InMnVF6 (P-31c) by PET-OMat-S (machine-learned potential) -> compression modulus 31 GPa
cubic Ba2HfFeO6 (Fm-3m) by PBEsol -> compression modulus 180 GPa
triclinic BSeS (P-1) by PET-MAD-S 1.6+D3(BJ) (machine-learned potential) -> compression modulus 12 GPa
orthorhombic Cu3Ag (Pmmn) by PBEsol -> compression modulus 150 GPa
trigonal SrCa2As2 (P-3m1) by SevenNet-0 (machine-learned potential) -> compression modulus 33 GPa
MoWC2 (P-6m2) by HSEsol -> compression modulus 423 GPa; vs observed: Mo0.5W0.5C (alloy, P-6m2): bulk modulus 399.9 GPa (in situ high-pressure XRD)
B4P3Bi (I-42m) by SOGGA11 -> compression modulus 146 GPa
tetragonal UIn (P4/mmm) by PBEsol -> compression modulus 88 GPa
cubic LiAl2 (Fm-3m) by PET-OMat-S (machine-learned potential) -> compression modulus 48 GPa
cubic TiCo4Cu (F-43m) by PBEsol -> compression modulus 201 GPa
HfTe5 (Cmcm) by r2SCAN+rVV10 -> compression modulus 25 GPa
CoNi2Ge (P4/mmm) by PBEsol -> compression modulus 221 GPa